monoclinic TiVCo2Si2 in P2_1/m, No. 11 by PET-OMat-S (machine-learned potential) => G_Hill 98.70 GPa, VRH-averaged elastic modulus E 252.0 GPa
HfNi2GaAs in I4mm, (100) surface, 7.6 Å film by DFT (PBE) => specific surface energy 1.20 J m⁻²
rhombohedral InGa2AlO6 in R3, No. 146, neutral indium antisite on the gallium site (site 2 of 2), 40-atom supercell by DFT-LDA => average nearest-neighbor outward relaxation at the defect site 0.111 Å, maximum displacement of a host atom from its unrelaxed position 0.165 Å
triclinic Pt2PbO4 in P-1, No. 2 by DFT (PBEsol) => a-axis length 5.562 Å, lattice constant b 6.125 Å, cell length c 6.651 Å [experiment: a = 6.116, b = 6.65, c = 5.55 Å (powder X-ray diffraction, on the paper's own axes)]
V in Im-3m, (110) surface, 6.3 Å film by DFT (PBEsol) => N(E) within ~0.2 eV of E_F 1.574 states/eV per atom
rhombohedral Sn4As3 in R-3m, No. 166, antimony on the arsenic site (site 1 of 2), sublattice concentration 1/12 by optB88-vdW => N(E) within ~0.4 eV of E_F 0.329 states/eV per atom
rhombohedral Ga2Al5 in R-3m, No. 166 by PET-OMAD-S (machine-learned potential) => ΔE_f 0.01 eV/atom
monoclinic ZrO2(0 0 1) surface in P2_1/c, No. 14, thickness t = 5.2 Å by HSE06@PBE => IP 8.32 eV